* B1 ScS: r²SCAN+rVV10 formation energy -2.15 eV/atom; vs observed: formation enthalpy = -413 kJ/mol, or -2.14 eV/atom (powder, 298 K, mass-loss Knudsen effusion)
* NdAuAs2 in #67, element: Au: r2SCAN mean screening shift of Au 4f7/2 0.07 eV
* Cs2KLaF6 in #225: r2SCAN net magnetic moment 0.00 μB/atom
* Sr3AsN in Pm-3m: r²SCAN+rVV10 volume 26.0 Å³/atom
* BaPdGe3 in I4mm: r2SCAN calculated band gap 0.00 eV
* Li4Si2H in #65: isotropic Eliashberg theory in PBEsol superconducting temperature by isotropic Eliashberg theory 0.0 K
* LiPtIn2 in #225: r²SCAN+rVV10 net magnetic moment 0.00 μB/atom
* InGa3SeS3 in P3m1: r2SCAN calculated Kane energy of the transition across the least direct gap 2.40 eV, calculated height of the onset of absorption above the band gap 0.46 eV
* LiAl3CO3 in #36: HSE06 calculated band gap 4.35 eV
* zinc-blende InP in F-43m: r²SCAN+rVV10 density-of-states mass of the electrons 0.08 mₑ, electron mass in the lightest direction 0.09 mₑ, electron mass in the heaviest direction 0.09 mₑ, electrons' distance to the next band at their edge 3.35 eV, density-of-states mass of the holes 1.47 mₑ, hole mass in the lightest direction 0.47 mₑ; vs observed: electron mass = 0.077 m_e (zincblende, 300 K), hole mass = 0.56 m_e (300 K)
* Li3Pd4Pb in #123: r2SCAN volume 14.7 Å³/atom
* L12 LuPt3 in #221: r2SCAN volume 16.6 Å³/atom; vs observed: volume = 16.33 Å³/atom (diffraction)